Computed values

DFT-r2SCAN gives HfRe3CoIr3 (space group P-6m2) a maximum local magnetic moment of 1.62 μB, a magnetization of 0.00 T, a Fermi-level spin polarization magnitude of 0.00 % and a magnetic energy difference ΔE = E_other − EFM (lowest-energy other order) of -23 meV per magnetic atom.
r2SCAN+rVV10 gives Sc5Ni2Bi (space group P4/mmm) a maximum local magnetic moment of 0.78 μB, a magnetization of 0.19 T, a Fermi-level spin polarization magnitude of 14 % and a magnetic energy difference ΔE = E_other − EFM (lowest-energy other order) of 35.4 meV per magnetic atom.
Experimentally, Co0.5Ni0.5 (alloy, Fm-3m) has a saturation moment per atom of 1.14 μB. Experimentally, CoNi (Fm-3m) has an ordered moment of 1.8 μB (for Co, neutron diffraction). DFT-r2SCAN gives CoNi (space group Pmma) a maximum local magnetic moment of 2.04 μB, a magnetization of 1.45 T, a Fermi-level spin polarization magnitude of 52 % and a magnetic energy difference ΔE = E_other − EFM (lowest-energy other order) of 102 meV per magnetic atom.
DFT-r2SCAN gives Mn4Fe3B4 (space group P-4m2) a maximum local magnetic moment of 2.72 μB, a magnetization of 1.83 T, a Fermi-level spin polarization magnitude of 17 % and a magnetic energy difference ΔE = E_other − EFM (lowest-energy other order) of 13 meV per magnetic atom.
DFT-r2SCAN gives Mn2FeCoNi2 (space group P4mm) a maximum local magnetic moment of 3.75 μB, a magnetization of 2.28 T, a Fermi-level spin polarization magnitude of 44 % and a magnetic energy difference ΔE = E_other − EFM (lowest-energy other order) of 32 meV per magnetic atom.
DFT-r2SCAN gives NaY13Mg4Zr2Re2Rh18 (space group P4/mmm) (remark: the magnetic order is undecided) a maximum local magnetic moment of 0.83 μB, a magnetization of 0.00 T, a Fermi-level spin polarization magnitude of 0.00 % and a magnetic energy difference ΔE = E_other − EFM (lowest-energy other order) of -1 meV per magnetic atom.
DFT-r2SCAN predicts that Mn2CoH6 (space group Fm-3m) has a maximum local magnetic moment of 3.90 μB, a magnetization of 0.00 T, a Fermi-level spin polarization magnitude of 0.00 % and a magnetic energy difference ΔE = E_other − EFM (lowest-energy other order) of -114 meV per magnetic atom.
DFT-r2SCAN predicts that Ti6AgIn (space group P4/mmm) has a maximum local magnetic moment of 0.91 μB, a magnetization of 0.00 T and a Fermi-level spin polarization magnitude of 0.00 %.
DFT-r2SCAN predicts that Ti10Sn2N5 (space group I4/mmm) has a maximum local magnetic moment of 0.61 μB, a magnetization of 0.00 T, a Fermi-level spin polarization magnitude of 0.00 % and a magnetic energy difference ΔE = E_other − EFM (lowest-energy other order) of -7 meV per magnetic atom.
r2SCAN+rVV10 predicts that Y5C2Te3 (space group P-6m2) (remark: the magnetic order is undecided) has a maximum local magnetic moment of 0.28 μB, a magnetization of 0.04 T, a Fermi-level spin polarization magnitude of 39 % and a magnetic energy difference ΔE = E_other − EFM (lowest-energy other order) of 0.0 meV per magnetic atom.
DFT-r2SCAN gives La3Ti4O12 (space group R32) (remark: the magnetic order is undecided) a maximum local magnetic moment of 0.20 μB, a magnetization of 0.00 T, a Fermi-level spin polarization magnitude of 0.00 % and a magnetic energy difference ΔE = E_other − EFM (lowest-energy other order) of -4 meV per magnetic atom.
DFT-r2SCAN predicts that Ta3MoCo2B4 (space group Pmm2) has a maximum local magnetic moment of 0.59 μB, a magnetization of 0.00 T, a Fermi-level spin polarization magnitude of 0.00 % and a magnetic energy difference ΔE = E_other − EFM (lowest-energy other order) of -7 meV per magnetic atom.
DFT-r2SCAN predicts that ZnCr5S6 (space group P-31m) (remark: the magnetic order is undecided) has a maximum local magnetic moment of 3.54 μB, a magnetization of 0.25 T, a Fermi-level spin polarization magnitude of 35 % and a magnetic energy difference ΔE = E_other − EFM (lowest-energy other order) of -68 meV per magnetic atom.
DFT-r2SCAN gives WC-type tantalum(IV) carbide (space group P-6m2) a maximum local magnetic moment of 0.26 μB, a magnetization of 0.33 T and a Fermi-level spin polarization magnitude of 10 %.
DFT-r2SCAN gives Bi2In2O7 (space group Fd-3m) (remark: the magnetic order is undecided) a maximum local magnetic moment of 0.07 μB, a magnetization of 0.04 T, a Fermi-level spin polarization magnitude of 46 % and a magnetic energy difference ΔE = E_other − EFM (lowest-energy other order) of 0.0 meV per magnetic atom.
r2SCAN+U predicts that RaLaFe2O5 (space group P4/mmm) has a maximum local magnetic moment of 3.66 μB, a magnetization of 0.00 T, a Fermi-level spin polarization magnitude of 0.00 % and a magnetic energy difference ΔE = E_other − EFM (lowest-energy other order) of -108 meV per magnetic atom.
DFT-r2SCAN predicts that Sc6In2N (space group Fm-3m) (remark: the magnetic order is undecided) has a maximum local magnetic moment of 0.16 μB, a magnetization of 0.14 T, a Fermi-level spin polarization magnitude of 34 % and a magnetic energy difference ΔE = E_other − EFM (lowest-energy other order) of 3 meV per magnetic atom.
When FeB (FeB type, Pnma) is measured, the saturation moment per atom is 0.56 μB (bulk magnetic measurements). When FeB (Pnma) is measured, the ordered moment is 1.1 μB (for Fe, 4 K, magnetisation). DFT-r2SCAN predicts that iron monoboride (space group I4_1/amd) has a maximum local magnetic moment of 2.19 μB, a magnetization of 1.52 T, a Fermi-level spin polarization magnitude of 39 % and a magnetic energy difference ΔE = E_other − EFM (lowest-energy other order) of 29 meV per magnetic atom.
DFT-r2SCAN gives MgZr3N (space group P3m1) (remark: the magnetic order is undecided) a maximum local magnetic moment of 0.11 μB, a magnetization of 0.02 T, a Fermi-level spin polarization magnitude of 19 % and a magnetic energy difference ΔE = E_other − EFM (lowest-energy other order) of 0.0 meV per magnetic atom.
DFT-r2SCAN predicts that TiTa3Fe4Sb4 (space group P-43m) has a maximum local magnetic moment of 0.69 μB, a magnetization of 0.00 T and a Fermi-level spin polarization magnitude of 0.00 %.
r2SCAN+rVV10 gives Ti3CN (space group R3m) (remark: the magnetic order is undecided) a maximum local magnetic moment of 0.13 μB, a magnetization of 0.10 T and a Fermi-level spin polarization magnitude of 18 %.